DFT results

According to PET-OMat-S (machine-learned potential), Ga7InSb8 (F-43m, cubic) has a cell volume per atom of 30.8 Å³/atom. At the PBEsol level, Ti2SnS6 (P-3m1) (remark: doubtful: the gap is so narrow that the bands may be inverted) shows a m_h* (harmonic average over directions) of 0.201 m₀. According to HSE06+D3(BJ), Hf3Se6SnTe2 (P2/m, monoclinic) has a DOS within ~0.4 eV of E_F of 0.112 states/eV per atom. At the r2SCAN+D3(BJ) level, BiMg2O6Sb (R-3, rhombohedral) shows an E_form of -2.09 eV per atom. At the HISS level, WC-type molybdenum phosphide (+2% biaxial strain in the (11-20) plane) shows a cell volume per atom of 14.3 Å³/atom. When unstrained MoP (P-6m2) is measured, the volume is 14.35 Å³/atom (diffraction). According to PBEsol, Sr2Ta2O7 (strontium pyrotantalate) (Cmcm, orthorhombic) (+2.25% shear strain between [100] and [001]) has a mean electronic dielectric constant ε_∞ of 4.519 and a static refractive index n(0) averaged over directions of 2.126. At the MS2 level, Cr3MoV6 (Amm2, orthorhombic) (remark: doubtful: it includes the strain energy of another functional's geometry) shows an energy of mixing ΔE_mix (reference states: V3Cr2 and V3Mo2, both in space group I4/mmm) of 21.26 meV/atom. According to PBEsol, LaNOSr (R3m, rhombohedral) has an incompressibility of 106 GPa. At the PBEsol level, AsAuKRb (Ama2, orthorhombic) shows an incompressibility of 21 GPa. At the LDA level, MgTaZn2 (Fm-3m, cubic) shows a calculated band gap of 0.00 eV. According to PBEsol, MgS4TeZn4 (P1, triclinic) has an electron effective mass of 0.16 m₀. At the PBEsol level, AlCd2NaS4 (I-42m, tetragonal) shows an incompressibility of 51 GPa. At the r²SCAN level, TlScF6 (R-3) (remark: doubtful: two programs disagree under PBEsol) shows a lattice constant a of 5.368 Å and a unit-cell parameter c of 14.72 Å. At the LDA level, AgPd2Zr (I4/mmm, tetragonal) shows a DOS within ~0.2 eV of E_F of 0.373 states/eV per atom and a mean magnitude of the group velocity on the Fermi surface of 5.430 10⁵ m/s. At the r²SCAN level, FrLiHgTe2 (I-4m2) shows a lattice constant a of 4.688 Å, a unit-cell parameter c of 16.01 Å, a calculated density of 6.472 g/cm³, a mean nearest-neighbour (NN) spacing of 3.116 Å and an average distance d_avg from Te to the 4 nearest atoms of 2.883 Å. At the MS0 level, RuTaW2 (C2/m, monoclinic) shows a DOS within ~0.2 eV of E_F of 0.699 states/eV per atom and a mean magnitude of the group velocity on the Fermi surface of 5.114 10⁵ m/s.